First-principles data

| Compound | Symmetry | System | Method | Result | measured |
|---|---|---|---|---|---|
| WZ indium phosphide | - | - | B3LYP | calculated energy band gap 1.8 eV | InP (P63mc): band gap 1.42 eV (nanostructure, 300 K, photoluminescence) |
| Bi2Pd | I4/mmm | -2.4% uniaxial strain along [110] | PBE+D3(BJ) | DOS near E_F (about ±0.2 eV) 0.400 states/eV per atom; average v_F 9.071 10⁵ m/s; elastic strain energy 2.581 meV per atom; axial stress under uniaxial loading (tensile positive) -1.235 GPa | - |
| 21R-silicon carbide | - | - | MEAM (force field) | V/N 10 Å³/atom | SiC (P3m1): volume 10.34 Å³/atom (diffraction) |
| BaMnAu2 | P4/mmm | - | SevenNet-0 (machine-learned potential) | Voigt–Reuss–Hill shear modulus 10.80 GPa; VRH-averaged elastic modulus E 30.25 GPa; second-order elastic constant C11 62.10 GPa; second-order elastic constant C12 35.49 GPa; second-order elastic constant C13 44.75 GPa; second-order elastic constant C33 97.46 GPa | - |
| Hf3Ti2N5 | R-3m | - | MACE-MPA-0 (machine-learned potential) | V/N 11 Å³/atom | - |
| Zr3Mn3Bi2 | R32 | - | SevenNet-0 (machine-learned potential) | ΔH_f 0.1 eV per atom | - |
| GdRu2Ge2 | I4/mmm | +0.5% isotropic strain within the (001) plane | SevenNet-0 (machine-learned potential) | V/N 18 Å³/atom | - |
| InGaO3 II | - | - | LDA | m_h* (harmonic average over directions) 1.568 mₑ | - |
| Y2ScNbO7 | Cm | +2.4% isotropic strain within the (010) plane | PBE | calculated energy band gap 4.1 eV | - |
| Ti2TaWAl8 | Imm2 | under uniaxial strain of +0.75% in the [100] direction | PBEsol | calculated energy band gap 0.0 eV | - |
| Sn2PtS5Se | P3m1 | - | r2SCAN+rVV10 | m_h* (harmonic average over directions) 1.127 mₑ | - |
| tungsten ditelluride | - | atomically thin sheet | LDA | ionisation energy 5.0 eV | - |
| AuIn2Sn2Sb | R3m | +2.4% isotropic strain within the (0001) plane | r2SCAN | cell parameter a 4.630 Å; c-axis lattice parameter 27.45 Å; ρ 7.682 g/cm3; mean nearest-neighbour distance 2.900 Å; smallest first-neighbour distance of tin 2.826 Å; (0001) out-of-plane strain -2.623 % | - |
| Ta2Nb3C5 | Immm | under uniaxial strain of +1.5% in the [100] direction | PBE | DOS near E_F (about ±0.2 eV) 0.357 states/eV per atom | - |
| Au2NiSn | Fm-3m | - | PBEsol | DOS near E_F (about ±0.2 eV) 0.573 states/eV per atom; average v_F 6.134 10⁵ m/s | - |
| Cr2CN | R-3m | FM spin arrangement | LDA | V/N 8 Å³/atom | - |